At the PBE level, a $\mathrm{Zr_{Ti}}$ center (next to 2 Au, 4 Cu and 8 Ti) in tetragonal Ti$_2$AuCu in P4mm (25% Zr) shows a density of states N(E) averaged over approximately E$_F$ ± 0.4 eV of 0.618 states/eV per atom.

According to r2SCAN, the (010) surface plane of orthorhombic TaNbAsP in Imm2 (5.1 Å film) has an E$_{vac}$ − E$_F$ of 4.52 eV.

According to PET-OMat-S (machine-learned potential), a neutral $\mathrm{V_{P}}$ center (site 1 of 2) in a sheet of AgP$_2$BiSe$_6$ (30-atom cell, from the pure elements) has an E$_{form}$ of 2.41 eV.

At the r2SCAN+rVV10 level, the (11-20) surface of VSe in P63/mmc (7.3 Å film) (remark: not the ground state; doubtful: it includes the strain energy of another functional's geometry) shows a surface energy of 1.20 J/m^2.

At the RPBE+D3 level, the (10-10) surface plane of WZ InP (7.1 Å film) shows an ionization potential of 5.04 eV. Experimentally, InP (phase not stated) has an ionisation energy of 5.69 eV (photothreshold).

At the PBEsol level, the (100) surface of NiFe in C2/m (16.2 Å film) shows a surface energy of 2.32 J/m^2.

At the PBEsol level, a neutral $\mathrm{V_{O}}$ center (next to 1 W) in tetragonal WMoO$_6$ in P4cc (32-atom cell, from the pure elements) shows an E$_{form}$ of 2.78 eV.

According to PET-OMAD-S (machine-learned potential), monoclinic Zn$_4$TeS$_2$Se in Pm has a Voigt–Reuss–Hill shear modulus of 27.36 GPa, a modulus of elasticity (Hill average) of 71.69 GPa, a highest Gamma-point phonon wavenumber of the calculated cell of 301.8 cm⁻¹, a ΔH$_{mix}$ relative to Zn$_4$S$_3$Se (Amm2) and Zn$_4$Te$_3$Se (Amm2) of 40.41 meV/atom, a Voigt-Reuss-Hill Poisson ratio ν$_{VRH}$ of 0.310 and a v$_L$ (polycrystal) of 4.461 km s⁻¹.

At the PBEsol level, a $\mathrm{As_{Se}}$ center in tetragonal SnSe$_2$ in I-42d (1 in 20) shows a M$_{tot}$ per cell of 1 μB and a maximum local spin moment of 0.797 μB.

At the PBE level, the (010) surface plane of orthorhombic Ta$_2$AsP in Imm2 (8.5 Å film) shows an E$_{vac}$ − E$_F$ of 4.70 eV.

According to PET-OMAD-S (machine-learned potential), Ga substituting for Au (13-fold site) in Au5Cd8 in I-43m (1 in 10) has a ΔE$_{sub}$ of 0.51 eV.

According to PBEsol, MnP in Pnma has a ΔH$_f$ of -0.72 eV/atom. Measurements on it find a formation enthalpy of -23 kcal/mol, or -0.499 eV/atom (298 K).

At the WC level, the (010) surface of AgInS2 in Pna21 (12.3 Å film) shows an ionization potential of 5.83 eV.

At the LDA level, orthorhombic YAlSi in Cmcm shows a calculated E$_{gap}$ of 0.00 eV.

According to PBE+D3, a 2D form of rhombohedral Sb$_2$Se$_3$ (3 layers) has an ionization potential of 5.15 eV. In the lab, Sb2Se3 (orthorhombic, Pbnm setting, Pnma) shows an ionisation energy of 5.13 eV ((100) face, XPS valence band edge and secondary electron cut-off).

According to PBE, the (110) surface plane of tetragonal FeCoMnNi in P4mm (6.1 Å film) has a mean NN distance of 2.420 Å, a film thickness t from the outermost nuclear positions of 4.234 Å and a minimum distance between any two atoms of 2.338 Å.

According to r2SCAN, a $\mathrm{Pb_{Al}}$ center (site 2 of 2) in rhombohedral Al$_2$B$_3$N$_5$ in R3m (1 in 8) has a lattice parameter a of 2.808 Å, a c lattice constant of 35.01 Å, an average bond length at the dopant site (4 nearest neighbors) of 2.128 Å and a lattice volume change on a per-atom basis of 3.666 %.

According to PET-OMAD-S (machine-learned potential), hexagonal Be$_5$Hf in P6/mmm has a B$_0$ of 118 GPa.

At the PBEsol level, the (010) surface plane of orthorhombic FeNiSi$_2$ in Pmn2$_1$ (5.3 Å film) (remark: doubtful) shows a mean NN distance of 2.287 Å, a film thickness t from the outermost nuclear positions of 4.538 Å and a minimum distance between any two atoms of 2.283 Å.

According to PBE, orthorhombic BaSrHfTiO$_6$ in Pmm2 has an average volume per atom of 13.8 Å3/atom.

At the AM05 level, Mo substituting for Ti (next to 6 N) in Ti3CN2 in P-3m1 (8.33% Mo) shows a density of states N(E) averaged over approximately E$_F$ ± 0.4 eV of 0.354 states/eV per atom.

At the PBEsol level, monoclinic Nb$_2$W$_3$Mo$_2$ in C2/m shows a density of states N(E) averaged over approximately E$_F$ ± 0.2 eV of 0.453 states/eV per atom.

At the PBE level, the (001) surface plane of maslovite (PtBiTe) (13.5 Å film) shows a density of states N(E) averaged over approximately E$_F$ ± 0.2 eV of 0.430 states/eV per atom.

At the LDA level, the (100) surface of ZrO2 in Pca21 (8.0 Å film) (remark: doubtful) shows an ionization potential of 7.74 eV.

At the PBEsol level, a neutral $\mathrm{V_{Ti}}$ center in rhombohedral CdTiPAs in R3m (under +1% of biaxial strain in the (0001) plane (on the ordered crystal's own axes), 32-atom cell, from the pure elements) shows an E$_{form}$ of 2.18 eV.

According to PBE, the (100) surface plane of monoclinic CuAl$_6$ in C2/m (11.2 Å film) has an E$_{vac}$ − E$_F$ of 4.15 eV.

At the WC level, the (11-20) surface plane of rhombohedral WSiC$_2$ in R3m (9.3 Å film) shows an E$_{vac}$ − E$_F$ of 4.69 eV.

According to PET-MAD-S 1.6 (machine-learned potential), a neutral $\mathrm{V_{Ge}}$ center in cubic PbGe in F-43m (32-atom cell, Pb-rich) has an E$_{form}$ of 1.01 eV.

At the PBE level, trigonal GdSc$_4$In$_3$O$_{12}$ in P3m1 shows a calculated E$_{gap}$ of 1.32 eV.

According to LDA, the (001) surface plane of orthorhombic W$_2$MoSi$_6$ in C222 (13.1 Å film) has an E$_{vac}$ − E$_F$ of 4.48 eV.

According to PBEsol, the (001) surface of Mg6SiSn2 in Immm (7.0 Å film) has a mean NN distance of 2.790 Å, a film thickness t from the outermost nuclear positions of 5.179 Å and a minimum distance between any two atoms of 2.733 Å.

At the PBEsol level, HfZrO4 in C2/m (remark: doubtful: it includes the strain energy of another functional's geometry) shows a ΔH$_f$ of -3.60 eV/atom.